Task: estimate the PET-MAD-S 1.6 (machine-learned potential) result for Hf2Ti3C5 (space group R-3m) (-0.5% biaxial strain in the (0001) plane).
Answer: volume 11.1 Å³ per atom

Q: What does DFT-r2SCAN give for dipalladium silicide (space group Fm-3m, No. 225)?
A: The bulk modulus is 175 GPa.

Q: What does DFT-PBEsol give for Mg<sub>2</sub>Zn<sub>3</sub>CdO<sub>6</sub> (space group Cm, No. 8) (uniaxially strained by +3% along [010])?
A: The energy relative to the unstrained cell is 3.569 meV/atom and the uniaxial stress, positive in tension is 3.060 GPa.

Q: What does DFT-PBE give for GaAl<sub>2</sub>N<sub>3</sub> (space group Immm, No. 71)?
A: The volume is 8.9 Å³ per atom.

Q: What does PBE+D3(BJ) give for In<sub>2</sub>Ga<sub>2</sub>SSe<sub>3</sub> (space group P3m1, No. 156)?
A: The mean electron effective mass is 0.10 electron masses.

Q: What does PBE+D3(BJ) give for TiHf<sub>2</sub>S<sub>4</sub>Se<sub>2</sub> (space group P-3m1, No. 164) (remark: doubtful)?
A: The lattice constant c is 17.36 Å.

Q: What does EAM (force field) give for Pt<sub>3</sub>NiAl<sub>4</sub> (space group R3, No. 146) ((0001)-plane biaxial strain: +2.4%, cell clamped out of plane)?
A: The energy relative to the unstrained cell is 14.51 meV/atom and the mean in-plane stress, positive in tension is 6.079 GPa.

Task: estimate the DFT-PBEsol result for Ca2Zn3O5 (space group R3m).
Answer: hole mass (harmonic mean over directions) 0.991 m_e

Q: What does DFT-PBEsol give for CaZnCd<sub>2</sub>F<sub>8</sub> (space group Immm, No. 71)?
A: The volume is 14.5 Å³ per atom.

Q: What does SevenNet-0 (machine-learned potential) give for copper antimony ditelluride (space group R-3m, No. 166)?
A: The volume is 26.0 Å³ per atom.

Task: estimate the DFT-PBE result for tausonite (strontium titanium trioxide) (ε<sub>biax</sub> = +4.5% in the (001) plane).
Answer: energy relative to the unstrained cell 46.34 meV/atom and mean in-plane stress, positive in tension 12.62 GPa

Q: What does DFT-PBEsol give for ordered Sn<sub>0.5</sub>Si<sub>0.125</sub>Ge<sub>0.375</sub> (space group P3m1, No. 156) (ε<sub>biax</sub> = +1.5% in the (0001) plane)?
A: The strain normal to the (0001) plane is -0.820 %.

Task: estimate the DFT-PBE result for BaPbCu<sub>2</sub>O<sub>4</sub> (space group Amm2, No. 38).
Answer: density 6.846 g/cm³, mean distance to the nearest neighbour 2.085 Å, lattice constant a 4.040 Å, lattice constant b 3.868 Å, lattice constant c 16.62 Å and mean distance from the Pb site to its 7 nearest neighbours 2.735 Å

Q: What does DFT (LDA) give for ordered Ge<sub>2.5</sub>Si<sub>0.5</sub>N<sub>4</sub> (space group I-4, No. 82) ((001)-plane biaxial strain: +2.4%, cell clamped out of plane) (remark: doubtful)?
A: The hole mass (harmonic mean over directions) is 1.500 m_e.

Task: estimate the DFT-PBEsol result for W<sub>2</sub>MoSi<sub>6</sub> (space group C222, No. 21) (ε<sub>biax</sub> = +1% in the (001) plane).
Answer: energy relative to the unstrained cell 3.538 meV/atom and mean in-plane stress, positive in tension 4.177 GPa

Task: estimate the DFT-PBE result for a freestanding sheet of Bi<sub>2</sub>As<sub>2</sub>Se<sub>3</sub>TeS<sub>2</sub> (in the unit cell of Bi<sub>2</sub>Sb<sub>2</sub>Se<sub>3</sub>TeS<sub>2</sub>).
Answer: electron affinity 5.34 eV

Q: What does SevenNet-0 (machine-learned potential) give for KPbAs (space group P42/mmc)?
A: The elastic constant C11 is 70.16 GPa, the elastic constant C12 is 21.33 GPa, the elastic constant C13 is 12.57 GPa, the elastic constant C33 is 42.62 GPa and the elastic constant C44 is -9.38 GPa.

Q: What does HSEsol give for a freestanding sheet of ScTeCl (+2% uniaxial strain along the shortest lattice vector)?
A: The calculated smallest direct gap is 2.973 eV.

Q: What does DFT (LDA) give for Cu<sub>2</sub>PF (space group R-3m, No. 166) (at p = 2 GPa)?
A: The density of states within about 0.2 eV of the Fermi level is 0.313 states/eV per atom and the mean Fermi velocity is 6.093 10⁵ m/s.

Q: What does GFN1-xTB (tight binding) give for gray tin (elemental tin)?
A: The shear modulus (Hill average) is 17.67 GPa, the Young's modulus (Hill average) is 48.17 GPa, the elastic constant C11 is 74.51 GPa, the elastic constant C12 is 50.81 GPa, the elastic constant C44 is 23.09 GPa and the Poisson's ratio (Hill average) is 0.363.
Experiment gives it a C11 of 69.1 GPa (α (diamond cubic)), a C12 of 33 GPa (inelastic neutron scattering data) and a C44 of 32 GPa (inelastic neutron scattering data). Experiment gives Sn (I41/amd) a Young's modulus of 45 GPa (approximate) and a Poisson's ratio of 0.36. Experiment gives Sn (body-centred tetragonal, I41/amd) a shear modulus of 19 GPa.

Q: What does HSE06@PBE give for Y2InGa3N6 (space group P31m) (-2% biaxial strain in the (0001) plane)?
A: The calculated smallest direct gap is 2.607 eV.

Task: estimate the DFT-PBE result for ordered Ti<sub>0.5</sub>Zr<sub>0.5</sub>C (space group P4/mmm, No. 123) (in the unit cell of TiTaC<sub>2</sub>).
Answer: density of states within about 0.2 eV of the Fermi level 0.152 states/eV per atom, mean Fermi velocity 4.932 10⁵ m/s, shear modulus (Hill average) 203.2 GPa, Young's modulus (Hill average) 503.4 GPa, elastic constant C11 576.6 GPa and elastic constant C12 237.7 GPa

Q: What does optB88-vdW give for MoReS<sub>2</sub>Se<sub>2</sub> (space group P-6m2, No. 187) (uniaxially strained by +1% along [1-100], zero transverse strain)?
A: The density of states within about 0.2 eV of the Fermi level is 0.415 states/eV per atom.

Q: What does revTPSS give for Bi<sub>2</sub>RuFeO<sub>6</sub> (space group R3, No. 146) (remark: doubtful: it includes the strain energy of another functional's geometry)?
A: The formation energy is -1.08 eV per atom.